Simulation summary

Task: estimate the hybrid DFT (HSE06) result for Pt<sub>2</sub>AgB (P-3m1).
Answer: calculated electronic band gap 0.00 eV

Q: What does DFT-LDA give for ordered Al<sub>0.75</sub>Ga<sub>0.25</sub>Te (Pm-3m)?
A: The mean atomic volume is 24.0 Å^3/atom.

Q: What does hybrid DFT (HSE06) give for Hg<sub>2</sub>SnSiAs<sub>4</sub> (I-4)?
A: The E<sub>form</sub> is -0.07 eV per atom.

Q: What does DFT (r2SCAN) give for MgZn<sub>3</sub>Se<sub>2</sub>STe (Cm)?
A: The electron effective mass m* is 0.17 m0.

Q: What does hybrid DFT (HSE06) give for CsRbSr<sub>2</sub>As<sub>2</sub> (P4mm)?
A: The calculated smallest direct gap is 1.680 eV.

Q: What does DFT-LDA give for In<sub>3</sub>AlSb<sub>2</sub>As<sub>2</sub> (R3m) ((0001) plane strained biaxially by +2.4%)?
A: The density of states within about 0.2 eV of the Fermi energy is 0.043 states/eV per atom.

Task: estimate the PET-OMAD-S (machine-learned potential) result for A15 Nb<sub>3</sub>Sn (Pm-3n).
Answer: E<sub>form</sub> -0.22 eV per atom
As measured, NbSn0.3333 (alloy, Pm-3n) has a formation enthalpy of -21.59 kJ/mol (298 K, Knudsen effusion mass spectrometry at high temperature).

Q: What does PBEsol+D3 give for In<sub>3</sub>GaSe<sub>2</sub>S<sub>2</sub> (R3m)?
A: The mean atomic volume is 25.4 Å^3/atom.

Q: What does MACE-MPA-0 (machine-learned potential) give for TiTaGaAl (Pmmm)?
A: The mean atomic volume is 16.0 Å^3/atom.

Q: What does PET-OMat-S (machine-learned potential) give for Co2Pt (P-3m1)?
A: The highest Γ-point phonon frequency of the simulation cell is 285.7 cm⁻¹.

Q: What does DFT (r2SCAN) give for NbMoPd (P4/nmm) ((001) plane strained biaxially by -2%)?
A: The calculated electronic band gap is 0.00 eV.

Q: What does DFT (r2SCAN) give for RuSbAs (Pmn2<sub>1</sub>)?
A: The electron effective mass m* is 0.73 m0.

Q: What does DFT (r2SCAN) give for calcite-type MgCO<sub>3</sub> (P = 10 GPa)?
A: The volumetric strain is -6.982 %.

Task: estimate the DFT (r2SCAN) result for PbSnSSe (R-3m) (-3% biaxial strain parallel to (0001), zero out-of-plane strain) (remark: without LO-TO splitting).
Answer: top zone-centre optical mode 242 cm⁻¹

Q: What does PET-OMat-S (machine-learned potential) give for YbRu2P2 (I4/mmm)?
A: The E<sub>form</sub> is -1.01 eV per atom.

Q: What does SG4 give for RbIn<sub>4</sub>I<sub>5</sub> (I4/m) (remark: doubtful: it includes the strain energy of another functional's geometry)?
A: The E<sub>form</sub> is -0.64 eV per atom.

Q: What does EAM (force field) give for alpha-Ti (P6<sub>3</sub>/mmc) ((10-10) plane strained biaxially by -2.4%)?
A: The softest optical mode frequency at q = 0 (negative if unstable) is 136.2 cm⁻¹.

Q: What does MACE-MPA-0 (machine-learned potential) give for ordered Ta<sub>0.4</sub>Nb<sub>0.6</sub> (Fmmm) (remark: without LO-TO splitting)?
A: The top zone-centre optical mode is 172 cm⁻¹.

Task: estimate the DFT (PBEsol) result for beta-ZrSi (+2.4% uniaxial strain parallel to [010]) (remark: without LO-TO splitting).
Answer: top zone-centre optical mode 402 cm⁻¹

Task: estimate the MS1 result for hexagonal La<sub>2</sub>O<sub>3</sub> (-3% uniaxial strain parallel to [11-20]).
Answer: E(ε) − E(0) 3.213 meV per atom and σ<sub>uniaxial</sub> (tensile > 0) -2.147 GPa

Task: estimate the DFT (r2SCAN) result for CuSnSb<sub>2</sub> (Cmmm) (remark: doubtful).
Answer: average Fermi velocity 9.158 10⁵ m/s

Task: estimate the DFT (r2SCAN) result for Mg<sub>2</sub>Pd<sub>3</sub>Si (R-3m).
Answer: density of states within about 0.4 eV of the Fermi energy 0.248 states/eV per atom

Q: What does DFT-LDA give for Gd<sub>2</sub>Cu<sub>2</sub>GeSn (P-6m2)?
A: The density of states within about 0.2 eV of the Fermi energy is 0.325 states/eV per atom, the electron spin polarization in an energy window around E<sub>F</sub> is 19.70 % and the highest spin moment of any atom is 6.929 μ_B.

Task: estimate the WC result for Ba3Mg2Cu2Bi4 (P-3m1).
Answer: mean atomic volume 31.1 Å^3/atom